- PdPtNi2 [P4/mmm, tetragonal], on the lattice of FePtNi2: r2SCAN (remark: without LO-TO splitting) ω_max(Γ) 277 cm^-1
- Sn3GeSi6 [R3m]: PBEsol (remark: without LO-TO splitting) ω_max(Γ) 453 cm^-1
- Ta2NbAl9 [Fmmm, orthorhombic]: MACE-MPA-0 (machine-learned potential) (remark: without LO-TO splitting) ω_max(Γ) 379 cm^-1
- Zn4S2SeTe [Cm], on the lattice of Sn4S2SeTe: r2SCAN (remark: without LO-TO splitting) ω_max(Γ) 338 cm^-1
- cubic perovskite BaOsO3, at 16 GPa: HSE06 (remark: without LO-TO splitting) ω_max(Γ) 698 cm^-1
- Ti2InP [P63/mmc, hexagonal]: MACE-MPA-0 (machine-learned potential) (remark: without LO-TO splitting) ω_max(Γ) 392 cm^-1
- TiRuNi2 [P4/mmm]: MACE-MPA-0 (machine-learned potential) (remark: without LO-TO splitting) ω_max(Γ) 236 cm^-1
- 1T-PtS2 [P-3m1], +3% biaxial strain in the (10-10) plane: r2SCAN+D3(BJ) (remark: without LO-TO splitting) ω_max(Γ) 339 cm^-1 [observed: PtS2 (P-3m1): highest zone-centre phonon = 343 cm⁻¹ (film, Raman)]